Computed values

cubic PbBrI (space group F4̄3m), at p = 4 GPa; PBEsol; length of lattice vector a 7.306 Å; density ρ 7.053 g/cm^3; average nearest-neighbor distance ⟨dNN⟩ 3.163 Å; mean distance d_avg of the 8 nearest atoms from the Pb site 3.163 Å
SiGe5N8 (space group Pm), +1.5% biaxial strain in the (001) plane; HSE06@PBE; calculated bandgap energy 3.8 eV
GaSbSe₃, free-standing 2D crystal; rev-vdW-DF2 (remark: doubtful); ionization potential 5.2 eV
W; GFN1-xTB (tight binding); vL (polycrystal) 5.130 km s⁻¹; transverse sound velocity vt of the polycrystalline aggregate 2.799 km s⁻¹; elastic Debye temperature θD 360.8 K; vs measured: longitudinal speed of sound = 5410 m/s (polycrystal, drawn), transverse speed of sound = 2890 m/s (298 K, annealed), Debye temperature = 383 K (compiled low-temperature limit)
delta-AuSn (space group P6₃/mmc), uniaxial [112̄0] strain of -2%; r²SCAN (remark: without LO-TO splitting); top zone-centre optical mode 154 cm^-1
zinc-blende AlP (space group F-43m), on the lattice of GaP; PW91; me* 0.33 m₀
tetragonal IrAg₂CuAl₂ (space group P4̄m2), at p = 12 GPa; LAK; N(E) within ~0.2 eV of EF 0.288 states/eV per atom
NbSi4C5 (space group I-4m2); PET-OMat-S (machine-learned potential); lowest q = 0 optical phonon frequency ν_opt (minus sign if imaginary) 121.8 cm^-1
WC-type MoN (space group P6̄m2); PBEsol; N(E) within ~0.2 eV of EF 0.532 states/eV per atom; mean magnitude of the group velocity on the Fermi surface 6.369 10⁵ m/s
α-Hg₃S₂Cl₂, at p = 1 GPa; HSE06@PBE; calculated Eg^dir 3.030 eV; vs measured: Hg3S2Cl2 (I213) at ambient pressure: optical gap = 3.2 eV
SrFeOS (space group Pmmm); PET-OMat-S (machine-learned potential) (remark: doubtful: it relaxed to a cell whose proportions differ from the given one's by over 8%); lowest q = 0 optical phonon frequency ν_opt (minus sign if imaginary) -149.2 cm^-1
hexagonal ordered W₀.₅Mo₀.₅Se₂ (space group P6̄m2), biaxially strained by +1.6% in the (0001) plane, cell otherwise fixed; rev-vdW-DF2; lowest q = 0 optical phonon frequency ν_opt (minus sign if imaginary) 22.58 cm^-1
monoclinic In₂GaAl₃N₆ (space group Cm); MACE-MPA-0 (machine-learned potential); lowest q = 0 optical phonon frequency ν_opt (minus sign if imaginary) 91.48 cm^-1
rutile-type MgH₂; WC; calculated bandgap energy 3.5 eV
SrAl2TiO6 (space group Imm2), -1% biaxial strain in the (010) plane; PBE; volume 10 Å³/atom
hexagonal WP (space group P6̄m2); PBEsol; bulk elastic modulus 259 GPa